* Ti47CuGe48 (titanium copper germanide) in Pm, no. 6: r²SCAN cell volume per atom 16 Å3/atom
* RuZnSn in Cmcm: r²SCAN cell volume per atom 16 Å3/atom
* HgF2 in P42/mnm: HSE06 cell volume per atom 18 Å3/atom; vs lab value: HgF2 (Fm-3m): volume = 14.17 Å³/atom (diffraction)
* SrAl2O(BO3)2 in P21/m: r²SCAN cell volume per atom 12 Å3/atom; vs lab value: SrAl2O(BO3)2 (R32): volume = 13.84 Å³/atom (diffraction)
* Ti2FeCo5 intermetallic in P4/mmm, no. 123: r²SCAN cell volume per atom 12 Å3/atom
* Ca11ThC24 (calcium thorium carbide) in Pm, no. 6: r²SCANh cell volume per atom 16 Å3/atom
* Sr4Ti3GeO12 in P4/m, no. 83: r²SCAN cell volume per atom 12 Å3/atom
* TaW8 intermetallic in I4/mmm, no. 139: revTPSS cell volume per atom 16 Å3/atom
* HfRe intermetallic in Pm-3m, no. 221: GGA-PBEsol cell volume per atom 17 Å3/atom
* CaAlSnN3 (calcium aluminum tin nitride) in Cc, no. 9: HSE06 cell volume per atom 14 Å3/atom
* LaPSe4 in P21/m: HSE06+D3 cell volume per atom 27 Å3/atom
* CuSb2 (copper antimonide) in Pnnm, no. 58: r²SCAN cell volume per atom 23 Å3/atom
* Nb7S2 (niobium sulfide) in I4/mmm, no. 139: r²SCAN+D4 cell volume per atom 17 Å3/atom
* Zr3InC2Sb in R3m, no. 160: r²SCAN cell volume per atom 18 Å3/atom
* Pb4Rh6O19 (lead rhodium oxide) in I23, no. 197: r²SCAN cell volume per atom 13 Å3/atom
* SrMg5N4 (strontium magnesium nitride) in P-3m1, no. 164: HSE06 cell volume per atom 13 Å3/atom
* GdIn31O48 (gadolinium indium oxide) in R-3, no. 148: r²SCANh cell volume per atom 13 Å3/atom
* FeSbO3 in P21/c: r²SCAN+U cell volume per atom 13 Å3/atom
* ScAlO3 perovskite in Pnma: r²SCAN+rVV10 cell volume per atom 9 Å3/atom; vs lab value: volume = 9.30 Å³/atom (293 K, diffraction)
* SrYMgTaO6 in P21, no. 4: r²SCAN cell volume per atom 12 Å3/atom
* ordered GaSe0.25S0.75 in P63/mmc, no. 194: r²SCAN cell volume per atom 24 Å3/atom
* Li7CuHf4O12 (lithium copper hafnium oxide) in P2, no. 3: r²SCAN cell volume per atom 10 Å3/atom
* Cu3AuO4 in P-6m2: r²SCAN cell volume per atom 11 Å3/atom
* Co2CuTe (cobalt copper telluride) in P-3m1, no. 164: r²SCAN cell volume per atom 17 Å3/atom